Formula	Space group	Case	Method	Remark	V/N [A^3/atom]	experiment
orthorhombic ordered PdGe₀.₅Si₀.₅	No. 31	-	PBE	-	15.8	-
cubic FeNi₇	No. 225	-	EAM (force field)	-	11.0	-
tetragonal GeSb₂Te₄	No. 119	at p = 1 GPa	PBEsol	-	30.1	-
monoclinic ZrMo₂O₈	No. 15	-	SevenNet-0 (machine-learned potential)	-	13.7	volume = 13.00 Å³/atom (diffraction)
orthorhombic Cd₃PBi	No. 67	at p = 1 GPa	SevenNet-0 (machine-learned potential)	doubtful: it relaxed to a cell whose proportions differ from the given one's by over 8%	26.4	-
Ti	Fm-3m	-	GFN1-xTB (tight binding)	-	18.3	Ti (P63/mmc): volume = 17.66 Å³/atom (diffraction)
hexagonal ZrReS₂Te₂	No. 187	at p = 1 GPa	r2SCAN+D3(BJ)	-	22.3	-
ReO3-type WO₃	-	uniaxially strained by -1.2% along [111]	PBE	-	14.0	unstrained WO3 (P21/c): volume = 13.24 Å³/atom (diffraction)
cubic ordered AlAs₀.₇₅P₀.₂₅	No. 215	-	PBE	-	22.8	-
tetragonal BaMnPBi	No. 139	uniaxially strained by -4.5% along [001]	PBE	not the ground state	27.2	-
cubic ordered Al₀.₇₅Ga₀.₂₅P	No. 215	-	PBEsol	-	20.4	-
orthorhombic Nb₂CN	No. 74	uniaxially strained by +0.5% along [100]	PET-OMat-S (machine-learned potential)	-	11.3	-
hexagonal AlSn	No. 194	-	PET-MAD-S 1.6 (machine-learned potential)	-	23.4	-
cubic ordered Ge₀.₅Si₂.₅N₄	No. 216	-	PET-OMAD-S (machine-learned potential)	-	8.5	-
hexagonal WPb₂	No. 180	biaxial ε_∥ = -2%, (0001) plane	PET-MAD-S 1.6 (machine-learned potential)	-	21.6	-
rhombohedral ordered CoGe₀.₂₅Si₀.₇₅	No. 146	-	LDA	-	10.7	-
trigonal ordered In₀.₅Sc₀.₅N	No. 156	uniaxially strained by -1% along [1-100]	PBEsol	-	14.7	-
CuInSSe	I212121	-	MACE-MPA-0 (machine-learned potential)	-	23.6	-
tetragonal Ni₂AuSn	No. 123	biaxial ε_∥ = +1.2%, (001) plane	LDA	-	14.0	-
cubic ZnCNi₃	No. 221	biaxial ε_∥ = +3%, (001) plane	SCAN	-	10.7	-
trigonal Hg₂Zn₂P₂BrCl	No. 156	-	PET-OMAD-S (machine-learned potential)	-	24.3	-
tetragonal CsPbBr₂Cl	No. 123	-	PBEsol	-	38.9	-
trigonal ordered Ga₀.₅Al₀.₅N	No. 156	biaxial ε_∥ = -1.5%, (11-20) plane	PBE	-	11.0	-
NaBiO3	R-3c	-	PBEsol	-	13.3	NaBiO3 (R-3): volume = 14.31 Å³/atom (diffraction)